Simulation summary

r2SCAN0 run on chalcopyrite cadmium silicon arsenide (I4̄2d, #122) finished: calculated Eg^dir = 2.44 eV; vs expt.: band gap = 1.55 eV (chalcopyrite)
LDA run on FeB-type thorium monosilicide finished: mean atomic volume = 23 Å3/atom; vs expt.: volume = 24.08 Å³/atom (diffraction)
HSE06 run on monoclinic hexavanadium tridecaoxide (C2/m, #12) finished: total magnetic moment per atom = 0.2 μ_B/atom
HSE06 run on orthorhombic tantalum nickel sulfide (Cmcm, #63) finished: mean atomic volume = 22 Å3/atom
OFR2 run on hcp zinc (P6₃/mmc, #194) finished: longitudinal acoustic velocity (vL) = 4.22 km s⁻¹, shear wave velocity = 2.36 km s⁻¹, Debye temperature TD = 308 K; vs expt.: longitudinal speed of sound = 4210 m/s (rolled), transverse speed of sound = 2.44 km/s (polycrystal, 295 K), Debye temperature = 327 K (low-temperature value)
PBE0 run on SmScO3 (Pnma) (remark: 4f levels left out) finished: calculated Eg^dir = 7.02 eV; vs expt.: SmScO3 (Pnma): optical gap = 5.55 eV (from extrapolating the direct absorption edge, at an unstated temperature, by spectroscopic ellipsometry, on a film)
G0W0@HSE06 run on 2H-SnS2 (P-3m1), on the r2SCAN+rVV10 structure finished: calculated band gap Eg = 2.8 eV; vs expt.: optical gap = 2.29 eV (300 K, piezoreflectance)
r2SCAN run on perovskite potassium zinc fluoride finished: ε∞ = 2.27; vs expt.: electronic permittivity = 2.17 (single crystal, infrared reflectivity at room temperature)
HSEsol run on chiolite (Al₃Na₅F₁₄) finished: calculated band gap Eg = 9.1 eV
rev-vdW-DF2 run on Rb2AgVS4 (Fddd) finished: E_form = -1.0 eV per atom
RPBE run on orthorhombic FeLa₄Sb₂Se₁₀ (Pbcm, #57) finished: E_form = -1.2 eV per atom
MS2 run on tetragonal CuBaSeF (P4/nmm, #129) finished: mean atomic volume = 20 Å3/atom
PET-OMATPES (a learned potential that was trained on r2SCAN), at its own relaxed structure and not DFT's run on AlB2-type manganese diboride (P6/mmm, #191) finished: E_form = -0.3 eV per atom; vs expt.: formation enthalpy = -63.3 kJ/mol (298 K, solution calorimetry)
r2SCAN+rVV10 run on tetragonal Sn₂RbBr₅ (I4/mcm, #140) finished: mean atomic volume = 32 Å3/atom
vdW-DF2 run on periclase (magnesium oxide) finished: incompressibility = 147 GPa; vs expt.: bulk modulus = 164 GPa
RPA run on orthorhombic cesium hydroxide (Cmc2₁, #36), structure relaxed at the r²SCAN level finished: E_form = -1.4 eV per atom; vs expt.: CsOH (Cmcm): formation enthalpy = -406.7 kJ/mol (298 K)